Computed values

r²SCAN predicts that NiPPr (space group P63/mmc) has a density of 6.85 g/cm³, an energy above competing phases of 11 meV/atom and a states at Fermi level of 0.64 per eV per atom.

r²SCAN gives Ti2GeC MAX phase (space group P63/mmc) a phonon-limited resistivity at 300 K along the best direction of 16.76 μΩ cm.

r²SCAN predicts that BIrNi (space group Fdd2) has a shear modulus of 74 GPa and a Young's modulus of 202 GPa.

linear response in r2SCAN gives Cu3La2Pt4 (space group Cmce) an electron-phonon coupling λ of 0.33.

r²SCAN predicts that LaVO4 (space group P21/c) has a formation energy of -3.28 eV/atom.

the Bethe-Salpeter equation for an X-ray absorption spectrum (on r2SCAN's bands) gives Rb2PtCl2F4 (space group I4/mmm) a cross-section at the first peak of the Cl K edge by the Bethe-Salpeter equation of 0.20 Mb.

r²SCAN predicts that BaCuDyTe3 (space group Cmcm) has an electron-phonon coupling λ with 0.05 holes per atom in r2SCAN of 0.152, a logarithmic mean energy of the phonons that couple with 0.05 holes per atom in r2SCAN of 7.8 meV, a superconducting temperature by anisotropic theory with 0.05 holes per atom in r2SCAN of 0.0 K and a superconducting temperature with 0.05 holes per atom in r2SCAN of 0.0 K.

r2SCAN+rVV10 predicts that stannite-type Cu2GeTe4Zn has a volume of 26.8 Å³/atom.

HSE06 predicts that FeSi-type RuSi has a calculated least direct gap of 0.83 eV and a calculated band gap with spin-orbit coupling of 0.65 eV. As measured, it has a band gap of 0.26 eV (electrical transport) and a band gap of 0.31 eV (activated resistivity).

Boltzmann equation in r2SCAN+rVV10 predicts that AsSc3Te3 (space group P21/m) has a share of the lattice thermal conductivity that is tunnelling between modes at 300 K by the Boltzmann equation in r2SCAN of 2.69 % and a mean width of the phonons, as a share of their frequency, at 300 K by the Boltzmann equation in r2SCAN of 1.06 %.

r²SCAN gives AsS2Sc3 (space group Immm) a density of 4.07 g/cm³, an energy above competing phases of 7 meV/atom, a cohesive energy of 5.43 eV/atom and a states at Fermi level of 0.46 per eV per atom.

r²SCAN gives BeCd3Te4 (space group I-42m) a volume of 31.6 Å³/atom.

Boltzmann equation in PET-MAD, on a structure that the potential relaxed and DFT didn't gives GaSiTe (space group R-3m) (temperature: 300) a mean lattice thermal conductivity at 300 K by the Boltzmann equation in a learned potential of 29.01 W/(m K), a lattice thermal conductivity in its best direction at 300 K by the Boltzmann equation in a learned potential of 41.98 W/(m K), a lattice thermal conductivity in its worst direction at 300 K by the Boltzmann equation in a learned potential of 3.08 W/(m K), a ratio of the best direction's lattice thermal conductivity to the worst's at 300 K by the Boltzmann equation in a learned potential of 13.62, a mean lattice thermal conductivity with one isotope of each element at 300 K by the Boltzmann equation in a learned potential of 33.55 W/(m K) and a mean width of the phonons, as a share of their frequency, at 300 K by the Boltzmann equation in a learned potential of 0.46 %.

r²SCAN predicts that As3Ca2Pt7Sc (space group I-4m2) has a volume of 18.3 Å³/atom.

AMSET (on r2SCAN's bands) predicts that monoclinic Li2SnO3 (space group C2/c) (wavelength: 193, thickness: 2000, diameter: 50, bias: 3, gap: HSE06, bands: semilocal, hole mobility: 1, permittivity: 7.5, shift: 1) (remark: with an input set by hand) has a mobility of electrons in the photodiode of 59.4 cm²/(V s).

r²SCAN gives Cu2MgS3SiTe (space group Cm) a lattice thermal conductivity in its best direction at 300 K by the Boltzmann equation in r2SCAN of 4.75 W/(m K).

HSE06 predicts that Br6Cu2Tc (space group R-3) has a calculated least direct gap of 1.74 eV.

isotropic Eliashberg theory in r2SCAN predicts that NNi2Sc6 (space group P21/c) has a superconducting temperature by isotropic Eliashberg theory in r2SCAN of 7.4 K.

r²SCAN gives AlNi2Sc6 (space group Immm) a resistivity at 300 K of a square wire 8 nm wide in r2SCAN of 168.6 μΩ cm.

r²SCAN gives the (2 1 0) surface of IrZr3 (space group I-42m) a work function of 3.74 eV.

r²SCAN predicts that AsNThZn (space group P4/nmm) has a net magnetic moment of 0.00 μB/atom.

derived from AMSET without the carriers' screening of phonons (r2SCAN's bands fitted to HSE06's, with spin-orbit coupling), and from the phonons' Boltzmann equation (r2SCAN+rVV10) predicts that MgCd2S3 (space group Cmc21) has a peak figure of merit with electrons at 600 K for the lattice scaled from 300 K of 0.064.

r²SCAN gives cubic GaSb a formation energy of -0.23 eV/atom. In experiments on GaSb (F-43m), the formation enthalpy is -41.9 kJ/mol.

Boltzmann equation in PET-MAD, on a structure that the potential relaxed and DFT didn't gives B2CaO6Ti (space group R-3) (temperature: 300) a share of the lattice thermal conductivity that is tunnelling between modes at 300 K by the Boltzmann equation in a learned potential of 4.72 %, a share of the heat-carrying phonons' scattering that is by four-phonon collisions at 300 K by the Boltzmann equation in a learned potential of 5.2 %, a free path beyond which half of the heat is carried at 300 K by the Boltzmann equation in a learned potential of 20.5 nm, a lattice thermal conductivity along a at 300 K by the Boltzmann equation in a learned potential of 9.81 W/(m K), a lattice thermal conductivity along b at 300 K by the Boltzmann equation in a learned potential of 9.81 W/(m K) and a lattice thermal conductivity along c at 300 K by the Boltzmann equation in a learned potential of 6.59 W/(m K).